First-principles data

formula; space group; case; lab value; functional; result
hexagonal MnTe; -; -; band gap 1.3 eV (NiAs type); HSE; computed Eg 1.32 eV
HgNi3O4; P-3m1, no. 164; -; -; r2SCANh; "computed minimum direct energy gap 1.42 eV; density ρ 8.55 g cm⁻³; E_hull (compound itself excluded from the hull) 29 meV atom⁻¹"
Bi2GeS5; Pbca; -; -; r2SCAN+rVV10; computed Eg 1.76 eV
RuSbO4; I41md, no. 109; -; -; r²SCAN; magnetic moment per atom 0.00 μ_B/atom
SrCaLu2O5; Cmcm, no. 63; -; -; r²SCAN; E_form -3.52 eV/atom
Sn3O2; P21/c, no. 14; -; -; r2SCAN+rVV10; volume per atom 19.4 Å3/atom
CuFeO2; P42/mmc, no. 131; -; CuFeO2 (R-3m): volume 11.41 Å³/atom (diffraction); r2SCAN+U; volume per atom 14.2 Å3/atom
LiIn4GeBi3; P-43m; (310) surface; -; r2SCAN+rVV10; surface formation energy 0.63 J/m^2
ZnGaAlSe4; I-4; (101) surface; -; r2SCAN+rVV10; surface formation energy 0.61 J/m^2
MgSnN2; I-42d, no. 122; -; MgSnN2 (alloy, Fm-3m): band gap 2.3 eV; r²SCAN; computed Eg 1.50 eV
NiCoTe3; R-3m, no. 166; -; -; r2SCAN+rVV10; "density ρ 7.60 g cm⁻³; E_hull (compound itself excluded from the hull) 45 meV atom⁻¹; E_coh 3.65 eV/atom; density of states at the Fermi level 0.57 per eV per atom"
BeB2O4; R-3, no. 148; -; -; a learned potential, on a structure that the potential relaxed and DFT didn't; "volume after relaxation with a machine-learning interatomic potential instead of DFT 7.02 Å3/atom; energy of formation ΔEf from a machine-learned interatomic potential at the geometry optimized with that potential rather than DFT -2.868 eV/atom; MLP-predicted formation energy with respect to competing phases for a structure relaxed by the MLP only, without DFT -43 meV atom⁻¹"
Hf2Co2H; Cmce, no. 64; (111) face; -; GGA-PBEsol; WF 3.75 eV
AuSbS3; P-1, no. 2; -; -; r2SCAN+rVV10; magnetic moment per atom 0.00 μ_B/atom
Co2O(PO4); P4122, no. 91; -; -; r2SCAN+U; magnetic moment per atom 0.00 μ_B/atom
Ni2Co2SeS7; P1; -; -; r2SCAN+DMFT at 600 K with a fixed double counting; smaller of the magnetic-ion shares of the valence and conduction band edge states in DMFT, taken as 0 when no gap exists or a wide band sets it 0.00 %
Hf3BN5; R-3c; -; -; r²SCAN; E_form -1.55 eV/atom
Co3CuSb12; R-3, no. 148; -; -; HSE; computed Eg 0.00 eV
SrCa2LaNiFeNb2O12; Cc, no. 9; -; -; r²SCAN; bulk modulus K 145 GPa
Sn5Te4; P-3m1; -; -; r2SCAN+rVV10; "density ρ 6.29 g cm⁻³; E_hull (compound itself excluded from the hull) 15 meV atom⁻¹; E_coh 3.28 eV/atom; density of states at the Fermi level 0.03 per eV per atom"
HfN2; Pa-3; -; -; r²SCAN; "density ρ 10.26 g cm⁻³; E_coh 6.26 eV/atom"
K3Ti3N5; Cmc21; -; -; HSE; "computed minimum direct energy gap 2.95 eV; density ρ 3.17 g cm⁻³; E_hull (compound itself excluded from the hull) 13 meV atom⁻¹"
ZnSnSb2; F-43m; (331) surface; -; r2SCAN+rVV10; surface formation energy 0.57 J/m^2
WFe7C; I-4m2, no. 119; -; -; r²SCAN; magnetic moment per atom 1.76 μ_B/atom